Computed values

We ran r²SCAN on Li₄Zn₄AsP₃ in Cm and found that its average volume per atom is 15.4 A^3/atom.

Experimentally, KO (Cmce) has a volume of 19.10 Å³/atom (diffraction). We ran PET-OMat-S+D3(BJ) (machine-learned potential) on KO (potassium peroxide) in C2/m and found that its average volume per atom is 19.6 A^3/atom.

When Be₂Zn₂STe₃ in Pm is calculated with GGA-PBEsol, the E_f is -0.46 eV atom⁻¹.

Experimentally, unstrained IrO2 (P42/mnm) has a resistivity of 50 μΩ cm (300 K). When rutile iridium oxide (under uniaxial strain of -2% in the [110] direction) is calculated with r²SCAN, the resistivity ρ at 300 K is 8.3 μΩ·cm.

When LaMoNAs in P4/nmm (with the lattice vectors of LaRuNAs) is calculated with BEEF-vdW, the density of electronic states g(E) within roughly 0.2 eV on either side of the Fermi level is 0.623 states/eV per atom.

When Ga₂AlN₃ in I4̄m2 (under biaxial strain of -1.5% in the (110) plane) is calculated with MS2, the average volume per atom is 11.2 A^3/atom.

When Zr₂SSeTe₂ in P3m1 is calculated with rVV10, the density of electronic states g(E) within roughly 0.2 eV on either side of the Fermi level is 0.499 states/eV per atom.

We ran HSE on Ni₂PtPd in P4/mmm and found that its E_f is -0.29 eV atom⁻¹.

We ran PET-OMAD-S (machine-learned potential) on ZrRuC in P6̄2m and found that its elastic stiffness c44 is 158.8 GPa, its Poisson's ratio νH in the Hill approximation is 0.259, its speed of sound (longitudinal, polycrystalline) is 7.007 km s⁻¹, its polycrystalline transverse sound velocity is 3.996 km s⁻¹ and its Debye temperature ΘD from the average sound velocity is 571.7 K.

When Bi₄Te₃O₄ in Amm2 is calculated with r²SCAN, the ρ_calc is 8.723 g/cc, the average nearest-neighbor distance ⟨dNN⟩ is 2.498 Å, the lattice parameter a is 8.820 Å, the length of lattice vector b is 3.989 Å, the lattice parameter c is 13.88 Å and the average Te-site bond length (first coordination sphere) is 3.220 Å.

We ran GFN1-xTB (tight binding) on InAl₂P₂As in I4̄m2 and found that its lowest optical-branch frequency at the BZ center (negative for an imaginary mode) is 58.74 cm⁻¹.

We ran GGA-PBEsol on EuAg₂Zn₂ in I4/mmm (remark: without LO-TO splitting) and found that its highest phonon wavenumber at q = 0 (without LO–TO splitting) is 207 cm⁻¹.